[GGA-PBE] Cd2SSe, sheet (remark: doubtful): ionization energy = 4.7 eV
[mBJ] cubic perovskite KNbO3, +3% biaxial strain in the (001) plane: calculated smallest direct gap = 2.754 eV
[DFT-LDA] AlB3As4 (P-43m), -4.5% biaxial strain in the (001) plane: electron effective mass = 0.31 electron masses
[GFN1-xTB (tight binding)] AlGa3P4 (P-43m), +1.5% biaxial strain in the (001) plane (remark: without LO-TO splitting): highest zone-center phonon = 352 cm⁻¹
[SCAN] W2SSe3 (C2/m), +4.5% shear strain between [010] and [100]: calculated smallest direct gap = 1.491 eV
[MACE-MPA-0 (machine-learned potential)] NbMo3C2N2 (P3m1), +0.8% uniaxial strain along [11-20]: volume = 11 Å³ per atom
[GLLB-SC] TiSnS4 (P3m1), at 1 GPa: electron effective mass = 0.71 electron masses
[GGA-PBEsol] Ga4Al2N3P3 (P3m1), +2% biaxial strain in the (0001) plane: calculated band gap = 0.0 eV
[r²SCAN] Li2SiO3 (Cmc2_1), -2.4% biaxial strain in the (001) plane: lattice constant a = 9.135 Å, lattice constant b = 5.229 Å, lattice constant c = 4.721 Å, density = 2.650 g/cm³, mean distance to the nearest neighbour = 1.702 Å, shortest distance from O to its first shell of neighbours = 1.590 Å; vs expt.: Li2SiO3 (Cmc21): a = 9.394, b = 5.404, c = 4.649 Å (298 K, diffraction, on the paper's own axes); unstrained Li2SiO3 (Cmc21): density = 2530 kg/m³ (298 K, theoretical density)
[GGA-PBEsol] Tl2Ga2SeTe3 (Cmcm): volume = 29 Å³ per atom
[GGA-PBEsol] D019 Ti3Al, -2.25% biaxial strain in the (0001) plane: lattice constant a = 5.555 Å, lattice constant c = 4.658 Å, density = 4.551 g/cm³, mean distance to the nearest neighbour = 2.738 Å, shortest distance from Ti to its first shell of neighbours = 2.725 Å, longest distance from Ti to its first shell of neighbours = 2.845 Å; vs expt.: unstrained Ti3Al (DO19, P63/mmc): a = 5.77, c = 4.64 Å; unstrained Ti3Al (P63/mmc): density = 4.2 g/cm³
[LAK] wurtzite MnO (P6_3mc), spins ferromagnetic: density of states within about 0.4 eV of the Fermi level = 0.037 states/eV per atom, spin polarisation near the Fermi level = 99.20 %, largest spin moment on one atom = 4.488 μB; vs expt.: MnO (Fm-3m): ordered moment = 4.79 μB (for Mn)
[GGA-PBEsol] GeSi3 (R3m), +2.4% biaxial strain in the (0001) plane, other dimensions held: mean distance to the nearest neighbour = 2.396 Å, shortest distance from Si to its first shell of neighbours = 2.368 Å, longest distance from Si to its first shell of neighbours = 2.435 Å
[PBE+D3(BJ)] ZnSiO3 (Cm): volume = 10 Å³ per atom; vs expt.: ZnSiO3 (C2/c): volume = 11.05 Å³/atom (diffraction)
[PBE+rVV10L] TaNbP2 (P-6m2), at 8 GPa: density of states within about 0.2 eV of the Fermi level = 0.162 states/eV per atom, mean Fermi velocity = 3.696 10⁵ m/s
[HSE06@PBE] Ag2TaSbO6 (R-3), +3.6% shear strain between [1-100] and [0001]: calculated smallest direct gap = 3.422 eV
[GGA-PBEsol] Co4GeSi3 (R3): formation energy = -0.6 eV per atom
[GGA-PBEsol] InAl2N3 (P3m1): bulk modulus = 173 GPa
[GGA-PBE] Ti2WMoC4 (C2/m): volume = 10 Å³ per atom
[TPSS] GeSi2 (P-3m1): volume = 21 Å³ per atom
[GGA-PBEsol] In5As3Sb2 (I-4m2): lattice constant a = 4.441 Å, lattice constant c = 31.16 Å, density = 5.634 g/cm³, mean distance to the nearest neighbour = 2.701 Å, shortest distance from Sb to its first shell of neighbours = 2.789 Å, longest distance from Sb to its first shell of neighbours = 2.791 Å
[GGA-PBEsol] CsAgF2 (P4/mmm): density = 5.592 g/cm³, mean distance to the nearest neighbour = 2.711 Å, lattice constant a = 3.907 Å, lattice constant c = 5.423 Å, mean distance from the Ag site to its 6 nearest neighbours = 2.746 Å
[MACE-MPA-0 (machine-learned potential)] Al4B4P5As3 (P3m1): formation energy = -0.1 eV per atom
[HSE06@PBE] Cd2SeTe (R3m): calculated smallest direct gap = 0.788 eV